With v2-sregTM, we obtain for a neutral In-on-Sc antisite (In_{Sc}) in orthorhombic Sc2Ru3In in Cmmm (24-site supercell) a density of states within about 0.4 eV of the Fermi energy of 0.959 states/eV per atom. With r2SCAN, we obtain for YNp3Sb4 in Pm-3m a calculated band-gap energy of 0.00 eV. Calculations on Zr substituting for Au in Nb3Au in Pm-3n (12.5% Zr) with PBEsol yield a density of states within about 0.4 eV of the Fermi energy of 1.116 states/eV per atom. Calculations on the (11-20) face of trigonal ordered Hf0.25Ti0.75As0.5P0.5 in P3m1 (film 8.9 angstroms in thickness) with optB88-vdW yield a workfunction of 4.34 eV. Calculations on Ti substituting for Sc in Ba3Sc2ZrO9 in P-3m1 (1 in 4) with BEEF-vdW (remark: doubtful: a missing or small moment may come from starting with too little spin, or none) yield a density of states within about 0.4 eV of the Fermi energy of 0.706 states/eV per atom, a total magnetic moment per cell of 0.060 μB and a maximum local spin moment of 0.006 μB. Calculations on the (1 1 0) face of tetragonal CaLa4Zn5 in P4/mmm (film 10.4 angstroms in thickness) with HSE06 yield a density of states within about 0.2 eV of the Fermi energy of 0.589 states/eV per atom. Calculations on the (1 0 0) face of tetragonal MnFe2Ni3 in P4/nmm (film 3.5 angstroms in thickness) with r2SCAN yield a workfunction of 4.28 eV. Calculations on Pd3AgZn in C2/m with PET-MAD-S 1.6 (machine-learned potential) yield an E_f of -0.30 eV per atom. With PBEsol, we obtain for a thin (010)-oriented layer of TaW2Mo (~11 Å thick, indexed on the ordered crystal's axes, outermost Mo replaced by Nb) a ⟨d_NN⟩ of 2.712 Å, a thickness d from the bottommost to the topmost atom of 9.022 Å and a separation between a replacement atom and the closest atom in the rest of the thin film of 2.750 Å. With PBEsol, we obtain for Cu substituting for Mg in Mg2Hf2Ti in I4/mmm (1 in 10) a density of states within about 0.4 eV of the Fermi energy of 0.778 states/eV per atom. Calculations on the (1 1 0) face of tetragonal Pd5Ag4Zn in P4/mmm (film 6.0 angstroms in thickness) with r²SCAN+D3(BJ)-ATM (remark: doubtful: it includes the strain energy of another functional's geometry) yield a specific surface energy of 1.61 J m-2. Calculations on SrSnO3 in Imma with HSE06 yield a calculated band-gap energy of 3.42 eV. In the lab, SrSnO3 (Pnma) shows an optical gap of 4.1 eV (roughly, an indirect gap, at an unstated temperature).